* gallium(III) arsenide (space group Cmc2₁): PBEsol volume 22.7 Å³/atom; vs lab value: GaAs (F-43m): volume 22.59 Å³/atom (diffraction)
* Hf₂RuZn (space group Fm-3m): r²SCAN volume 17.4 Å³/atom
* PbCd₃Se₃Te (space group Pmm2): r2SCAN+rVV10 volume 32.4 Å³/atom
* tellurium dioxide (space group P4₂/mbc): SCAN+rVV10 volume 15.9 Å³/atom; vs lab value: TeO2 (P41212): volume 14.70 Å³/atom (diffraction)
* Rb₃NaAuICl₂ (space group Pm): r2SCAN+D3(BJ)-ATM volume 36.2 Å³/atom
* CdIn₂S₂Se₂ (space group C2): BLYP+D3(BJ) volume 27.1 Å³/atom
* PbGe₈Si₃ (space group P3m1): vdW-DF2 volume 26.6 Å³/atom
* YNiHgGe₂ (space group I-4m2), +0.75% equibiaxial strain in (001): HISS volume 18.5 Å³/atom
* Si₂Ge₃C (space group Imm2): MS-B86bl volume 18.0 Å³/atom
* Ga₂AlNP₂ (space group I-4m2): r²SCAN volume 17.0 Å³/atom
* In₂CuAg (space group Pm): PET-MAD-S 1.6 (machine-learned potential) volume 19.2 Å³/atom
* InGa₂N₃ (space group I-4m2): SCAN+rVV10 volume 12.6 Å³/atom